Crystal	Space group	Case	Functional	Remark	Result	experiment
TlSe-type STl	-	in the TlSe lattice	PET-OMat-S (machine-learned potential)	-	lowest zone-centre optic mode frequency (negative when imaginary) -29.15 1/cm	-
InN₂Y	R3̄m	-	PBEsol	-	calculated VBM–CBM gap 1.41 eV	-
Ti3Mn	Pm-3m	-	PBEsol	-	electronic density of states near the Fermi level (within about 0.2 eV) 1.666 states/eV per atom; Fermi-surface average of vF 2.869 10⁵ m/s; electron spin polarization in an energy window around EF -0.83 %; maximum local spin moment 2.190 Bohr magnetons	-
CoNiSi2	Pmn21	-	PBE	-	cell length a 3.159 Å; length of lattice vector b 5.222 Å; c 5.802 Å; density 6.030 g/cm³; mean nearest-neighbour distance 2.279 Å	-
MoO₃	Pna2₁	-	r2SCAN	-	electron effective mass 0.49 m_0	-
AsRu₂S	Pmm2	in the Ru₂PS lattice	LDA	-	electronic density of states near the Fermi level (within about 0.2 eV) 0.582 states/eV per atom; Fermi-surface average of vF 3.201 10⁵ m/s	-
GeTa	P6₃/mmc	-	optB88-vdW	doubtful	total density of states (TDOS) at EF 0.900 states/eV per atom; Fermi-surface average of vF 3.652 10⁵ m/s	-
HfZrSnS6	P3m1	-	PBE+D3(BJ)	-	cell length a 3.633 Å; c 17.25 Å; density 4.890 g/cm³; mean nearest-neighbour distance 2.558 Å; shortest Zr–neighbor distance in the first coordination shell 2.554 Å; maximum first-shell bond length around zirconium 2.555 Å	-
rock salt InN	-	-	LAK	-	B0 168 GPa	bulk modulus = 170 GPa
Fe₆MnPt	P4/mmm	-1% [110] uniaxial strain	PBEsol	-	mean strain normal to the load axis 0.345 %	-
KLiNb₂O₆	R3	biaxial ε∥ = -1%, (0001) plane	PBE	-	calculated direct gap Eg,dir 4.053 eV	-
GaN₅Sc₄	C2/m	-	PET-MAD-S 1.6+D3(BJ) (machine-learned potential)	-	atomic volume 10.8 Å3/atom	-
S₃SeW₂	-	sheet	PBEsol	doubtful	electron affinity 3.53 eV	-
Cs₂S₄Si	C2/m	-	PBEsol	-	average first-shell bond length around the S site 2.124 Å	-
BiSbTe₃	R3m	sheared by +4.5% between the [112̄0] and [11̄00] axes	HSE03	doubtful: it includes the strain energy of another functional's geometry	E_strained − E_unstrained 6.777 meV per atom	-
Ga₂InSb₃	P3m1	-	PET-MAD-S 1.6+D3(BJ) (machine-learned potential)	without LO-TO splitting	highest Γ-point phonon frequency 223 1/cm	-
MoO2	Fd-3m	on the lattice of MnO2	r2SCAN	-	B0 141 GPa	-
Al₃SiTi₄	Cmmm	-	r2SCAN	-	formation energy per atom -0.49 eV atom⁻¹	-
BaCaHf₂O₆	Amm2	-	PBEsol	-	calculated VBM–CBM gap 3.71 eV	-
rock salt SY	-	-	PBEsol	-	atomic volume 20.3 Å3/atom	volume = 20.65 Å³/atom (diffraction)
MoReSe₄	P6̄m2	-	rev-vdW-DF2	-	calculated VBM–CBM gap 0.00 eV	-
beta-Ge₃N₄	-	biaxial ε∥ = +1.2%, (0001) plane	PBEsol	-	average in-plane stress (tensile positive) 4.812 GPa	-
Ag₂BiO₆P	R3	-2.4% [0001] uniaxial strain	PW91	doubtful	electronic density of states near the Fermi level (within about 0.2 eV) 0.212 states/eV per atom	-
8H-SZn	-	biaxial ε∥ = -1%, (101̄0) plane	PBE	-	directional harmonic mean hole mass ⟨1/mh*⟩⁻¹ 0.392 m_0; E_strained − E_unstrained 1.972 meV per atom; average in-plane stress (tensile positive) -1.323 GPa	unstrained SZn (phase not stated): hole mass = 0.59 m_e